At the DFT-LDA level, LiMgIrSn (F-43m) (remark: without LO-TO splitting) shows a top optical phonon of 370 cm⁻¹.
According to DFT (r2SCAN), PdNi₂Al (P4/mmm) (remark: without LO-TO splitting) has a top optical phonon of 307 cm⁻¹.
At the GFN1-xTB (tight binding) level, In₄P₃N (Cm) (remark: without LO-TO splitting) shows a top optical phonon of 385 cm⁻¹.
At the DFT (r2SCAN) level, NaLaSe2 (R-3m) (remark: without LO-TO splitting) shows a top optical phonon of 181 cm⁻¹.
According to DFT (r2SCAN), TiAl₅ (C2/m) (remark: without LO-TO splitting) has a top optical phonon of 351 cm⁻¹.
At the DFT (PBEsol) level, Mg3HgS4 (Cmmm) (remark: without LO-TO splitting) shows a top optical phonon of 320 cm⁻¹.
At the PET-MAD-S 1.6+D3(BJ) (machine-learned potential) level, SiH₃Cl (Pmn2₁) (remark: without LO-TO splitting) shows a top optical phonon of 2313 cm⁻¹.
According to DFT (PBEsol), W2Cr3Fe (Amm2) (remark: without LO-TO splitting) has a top optical phonon of 307 cm⁻¹.
According to DFT (PBEsol), SrMgSi (Pnma) (remark: without LO-TO splitting) has a top optical phonon of 274 cm⁻¹.
At the DFT (r2SCAN) level, ScTiAg8 (P4/m) (remark: without LO-TO splitting) shows a top optical phonon of 216 cm⁻¹.
According to DFT (r2SCAN), CdSnSe₂ (P4/mmm) (remark: without LO-TO splitting) has a top optical phonon of 123 cm⁻¹.
According to DFT (PBEsol), GaAl₃AsSb₃ (R3m) (+1.5% uniaxial strain along [1-100]) (remark: without LO-TO splitting) has a top optical phonon of 348 cm⁻¹.
According to DFT (r2SCAN), Cs₂K₂OI₂ (I4/mmm) (remark: without LO-TO splitting) has a top optical phonon of 263 cm⁻¹.
According to DFT (PBEsol), Cd₂PbS₃ (P6₃mc) (remark: without LO-TO splitting) has a top optical phonon of 295 cm⁻¹.
Measurements on Si0.5Ge0.5 (diamond-type random alloy, Fd-3m) find a highest zone-centre phonon of 490 cm⁻¹ (film, 300 K, Raman scattering). According to DFT (PBEsol), SiGe (P3m1) (at 4.5 GPa) (remark: without LO-TO splitting) has a top optical phonon of 427 cm⁻¹.
At the hybrid DFT (HSE06) level, HfTiO (P3m1) (remark: without LO-TO splitting) shows a top optical phonon of 457 cm⁻¹.
According to DFT (PBEsol), Mg₃SSe₂ (Immm) (+2% biaxial strain in the (001) plane) (remark: without LO-TO splitting) has a top optical phonon of 255 cm⁻¹.
At the rVV10 level, SiBiTe₃ (R3̄) (remark: without LO-TO splitting) shows a top optical phonon of 463 cm⁻¹.
At the PET-OMAD-S (machine-learned potential) level, B19′ NiTi (+2% uniaxial strain along [100], other dimensions held) (remark: without LO-TO splitting) shows a top optical phonon of 248 cm⁻¹.
According to DFT (PBEsol), Be2Hg2STe3 (Pmm2) (-3% biaxial strain in the (001) plane, other dimensions held) (remark: without LO-TO splitting) has a top optical phonon of 521 cm⁻¹.
According to DFT (r2SCAN), CaMnRhP2 (I-4m2) (+1% uniaxial strain along [100]) (remark: without LO-TO splitting) has a top optical phonon of 391 cm⁻¹.
At the HSE12s level, Cs₂RbKF₄ (P2/m) (remark: without LO-TO splitting) shows a top optical phonon of 247 cm⁻¹.
According to DFT (PBEsol), Na2SrSnBr6 (R3) (on the lattice of Na2CaSnBr6) (remark: without LO-TO splitting) has a top optical phonon of 170 cm⁻¹.
According to DFT (r2SCAN), NaLi₂Zr₃Rh₃Sn₃ (Imm2) (remark: without LO-TO splitting) has a top optical phonon of 391 cm⁻¹.